Simulation summary

We ran r2SCAN on MgRu2O6 (P42/mnm) and found that its modulus of rigidity is 86 GPa and its Young's modulus (Y) is 227 GPa.
Experiment gives MgO5Ti2 (Cmcm) a Young's modulus of 241 GPa (polycrystal). When MgO<sub>5</sub>Ti<sub>2</sub> (C2/c) is calculated with r2SCAN+U, the modulus of rigidity is 90 GPa and the Young's modulus (Y) is 230 GPa.
We ran r2SCAN on PtSnTe (Pca2<sub>1</sub>) and found that its modulus of rigidity is 60 GPa and its Young's modulus (Y) is 152 GPa.
In experiments on GaN (F-43m), the Young's modulus is 293 GPa (film, Berkovich nanoindentation). In experiments on GaN (hexagonal, P63mc), the shear modulus is 121 GPa (Voigt average of measured single-crystal stiffnesses). We ran r2SCAN+rVV10 on zinc-blende GaN and found that its modulus of rigidity is 112 GPa and its Young's modulus (Y) is 284 GPa.